DFT results

When LiCuAl2Se4 [I-42m, no. 121] is calculated with PET-OMat-S (machine-learned potential), the atomic volume is 22.6 Å3/atom.
When MnCo2Sn3 [Cmmm, no. 65] (-1% biaxial strain in the (100) plane) is calculated with PET-OMat-S (machine-learned potential), the atomic volume is 17.8 Å3/atom.
We ran GGA-PBEsol on CsKNa2C4 [Pmm2, no. 25] and found that its atomic volume is 21.4 Å3/atom.
We ran MS0 on SnGeSSe [R3m, no. 160] and found that its atomic volume is 23.9 Å3/atom.
We ran GGA-PBEsol on RbKCa2P2 [P4mm, no. 99] and found that its atomic volume is 31.1 Å3/atom.
We ran r²SCAN+rVV10 on BaO [P6_3mc, no. 186] and found that its atomic volume is 23.9 Å3/atom.
When Ti2VSi3 [Amm2, no. 38] (at 12 GPa) is calculated with optB86b-vdW, the atomic volume is 13.0 Å3/atom.
We ran MACE-MPA-0 (machine-learned potential) on Ba10CaLa [I4/mmm, no. 139] (-2% biaxial strain in the (100) plane) and found that its atomic volume is 56.1 Å3/atom.
We ran GGA-PBEsol on PtCoNi2Si2 [P4mm] and found that its atomic volume is 11.8 Å3/atom.
When HfRu2B2 [I4/mmm, no. 139] (at 12 GPa) is calculated with DFT-LDA, the atomic volume is 11.2 Å3/atom.
When Sr2LaFeO6 [Fm-3m, no. 225] is calculated with r2SCAN meta-GGA (remark: not the ground state), the atomic volume is 14.1 Å3/atom.
When AlB3P2Sb2 [Cmm2, no. 35] (at 3 GPa) is calculated with GGA-PBEsol, the atomic volume is 16.3 Å3/atom.
When NaAg4Cl5 [I4/mmm, no. 139] (+1.5% uniaxial strain along [001]) is calculated with GFN1-xTB (tight binding), the atomic volume is 21.4 Å3/atom.
When Ti2TaWC4 [P2/m, no. 10] is calculated with r2SCAN meta-GGA, the atomic volume is 10.4 Å3/atom.
When Pb2TeBr2 [C2/m, no. 12] is calculated with DFT-LDA, the atomic volume is 32.2 Å3/atom.
We ran r2SCAN meta-GGA on Ta2CoAl3 [R-3m, no. 166] (-0.5% uniaxial strain along [11-20]) and found that its atomic volume is 14.5 Å3/atom.
We ran PBEsol+D3(BJ) on AgSnSb [F-43m] and found that its atomic volume is 24.4 Å3/atom.
We ran GGA-PBEsol on Ca2Al3 [Fdd2] and found that its atomic volume is 23.8 Å3/atom.
Experimentally, Ru (P63/mmc) has a volume of 13.55 Å³/atom (diffraction). We ran GFN1-xTB (tight binding) on Ru and found that its atomic volume is 14.1 Å3/atom.
When Na6TePo2 [Immm, no. 71] is calculated with r2SCAN meta-GGA, the atomic volume is 33.8 Å3/atom.
When RuPd2NiGe2 [P-4m2, no. 115] is calculated with PET-OMat-S (machine-learned potential), the atomic volume is 14.7 Å3/atom.
When TeS2 [C2] (+2.4% biaxial strain in the (100) plane) is calculated with rev-vdW-DF2 (remark: doubtful: it relaxed to a cell whose proportions differ from the given one's by over 8%), the atomic volume is 25.7 Å3/atom.
We ran DFT-LDA on VP4 [C2/c, no. 15] and found that its atomic volume is 15.1 Å3/atom.
We ran HSE06 hybrid DFT on MnCo2Ge [Fm-3m, no. 225] (-0.8% uniaxial strain along [111]) and found that its atomic volume is 11.7 Å3/atom.
When KLiSn2Br6 [R3, no. 146] is calculated with GGA-PBEsol, the atomic volume is 32.4 Å3/atom.
When SrCuSn [P63/mmc] is calculated with PET-MAD-S 1.6 (machine-learned potential), the atomic volume is 27.1 Å3/atom.
In experiments on As2Se3 (C2/m), the volume is 23.13 Å³/atom (diffraction). We ran HSE06+D3(BJ) on As2Se3 [C2/m] and found that its atomic volume is 22.3 Å3/atom.
We ran r2SCAN meta-GGA on SrCdO2 [P3_121, no. 152] and found that its atomic volume is 17.9 Å3/atom.
When In4AlGaN6 [Pm, no. 6] (+1% uniaxial strain along [100]) is calculated with PET-OMat-S (machine-learned potential), the atomic volume is 14.4 Å3/atom.
We ran PET-MAD-S 1.6 (machine-learned potential) on ZnCd3As4P4 [P1, no. 1] and found that its atomic volume is 23.0 Å3/atom.
We ran GGA-PBEsol on Mn3Ge [Fm-3m, no. 225] (remark: doubtful) and found that its atomic volume is 11.4 Å3/atom.
We ran r2SCAN meta-GGA on InBY4Sb6 [Cm, no. 8] and found that its atomic volume is 33.2 Å3/atom.